formula & symmetry & case & theory & remark & result & expt. \\
\hline
SeOF₂ & #1 & at 2 GPa & B3LYP & - & computed band gap 5.31 eV & - \\
niobium zirconium titanium nitride (NbZr₄TiN₆) & #99 & - & PET-OMat-S (machine-learned potential) & - & volume 11.6 Å³/atom & - \\
Cd5ZnS4Te2 & Cm & - & CAM-B3LYP & - & computed band gap 3.77 eV & - \\
lithium chromium molybdenum oxide (Li₃CrMo₂O₆) & #12 & - & OFR2 & not the ground state & density of states within about 0.4 eV of the Fermi level 0.160 states/eV per atom; spin polarisation near the Fermi level -21.68 %; largest spin moment on one atom 2.101 μB & - \\
Zr-Nb-Al compound ZrNbAl₄ & #216 & -0.5% biaxial strain parallel to (001) & r²SCAN & - & lowest optical phonon at the zone centre (negative if imaginary) 158.5 cm⁻¹ & - \\
Ag₂HgSiTe₄ & #121 & - & vdW-DF-cx & - & computed band gap 0.00 eV & - \\
BaIrSiO₆ & #149 & - & r²SCAN & - & volume 13.8 Å³/atom & - \\
Pb₇Se₄Te₃ & #160 & - & GGA-PBEsol & doubtful & electron effective mass 0.12 m_e & - \\
SrMgC2O6 & R-3 & - & GGA-PBEsol & - & computed smallest direct gap 5.146 eV & - \\
akimotoite (MgSiO₃) & - & uniaxially strained by +0.75% along [11̄00] & rigid-ion Morse (force field) & - & energy relative to the unstrained cell 0.308 meV/atom; uniaxial stress, positive in tension 1.296 GPa & - \\
La2RhAu & R3m & - & MS-PBEl & - & volume 27.7 Å³/atom & - \\
Au₂AsPSe₈ & #1 & - & HSE06+D3(BJ) & - & electron effective mass 0.48 m_e & - \\
K2CaZnSTe2 & Cm & - & GGA-PBEsol & - & volume 32.4 Å³/atom & - \\
AcHgO₆I & #149 & - & r²SCAN & - & formation energy -1.37 eV/atom & - \\
Ti₂BN & #63 & [100], [010] shear strain component = +0.75% & GGA-PBEsol & - & lowest optical phonon at the zone centre (negative if imaginary) 176.8 cm⁻¹ & - \\
GeGaSbS & #156 & - & rVV10 & - & computed band gap 0.39 eV & - \\
barium zirconium oxide (BaZrO₃) & #140 & +3% biaxial strain parallel to (001) & r²SCAN & - & lowest optical phonon at the zone centre (negative if imaginary) -37.15 cm⁻¹; mean electronic relative permittivity 4.481; long-wavelength refractive index (mean over directions) 2.117; birefringence (extraordinary less ordinary index) 0.013 & unstrained BaZrO3 (Pm-3m): electronic permittivity 4 \\
h-BN & - & - & GW (G0W0@r2SCAN) & - & computed smallest direct gap 6.590 eV & BN (hexagonal (layered), P63/mmc): smallest direct gap 6.42 eV (film, 300 K, photocurrent excitation spectroscopy) \\
LuAl & Pm-3m & +0.8% uniaxial strain along [001] & r2SCAN+SOC & - & volume 21.2 Å³/atom & - \\
Ni-In compound NiIn₂ & #140 & - & GGA-PBEsol & - & density 8.833 g/cm³; mean distance to the nearest neighbour 2.701 Å; lattice constant a 6.339 Å; lattice constant c 5.395 Å; mean distance from the Ni site to its 10 nearest neighbours 2.702 Å & - \\
ordered WSe₀.₇₅S₀.₂₅Te & #8 & - & PET-OMAD-S+D3(BJ) (machine-learned potential) & - & bulk modulus 67 GPa & - \\
yttrium zirconium nitride (YZr₃N₄) & #221 & - & OFR2 & - & formation energy -1.96 eV/atom & - \\
NaGeAs & R3m & - & SevenNet-l3i5+D3(BJ) (machine-learned potential) & - & shear modulus (Hill average) 15.47 GPa; Young's modulus (Hill average) 39.11 GPa; elastic constant C11 57.95 GPa; elastic constant C12 23.74 GPa; elastic constant C13 12.83 GPa; elastic constant C33 40.66 GPa & - \\
calcium cadmium oxide (Ca₂CdO₃) & #164 & - & GW (G0W0@r2SCAN) & - & computed smallest direct gap 4.387 eV & - \\